Simulation summary

| formula | space group | measured | method | result |
|---|---|---|---|---|
| intermetallic TiFePd2 | I4/mmm | - | PBEsol+SOC | net magnetic moment μ 0.59 μ_B/atom |
| CdPb3S3Se | Pmmm | - | DFT-r2SCAN | formation energy from the elements -0.64 eV atom⁻¹ |
| Cd4Zn4Se7Te | P3m1 | - | DFT-HSE06 | computed minimum direct band gap 0.749 eV |
| vacancy-ordered double perovskite Rb2PdBr6 | - | volume 27.94 Å³/atom (diffraction) | PET-OMat-S+D3(BJ) (machine-learned potential) | V/N 30.9 Å³/atom |